Computed values

* As1 Ca1 Pt1 Sr2 Te2 in P63/mmc: r2SCAN meta-GGA volume 29 Å³ per atom
* FeRh in P4/nmm: r2SCAN meta-GGA volume 13 Å³ per atom; vs measured: FeRh (Pm-3m): volume 13.41 Å³/atom (diffraction)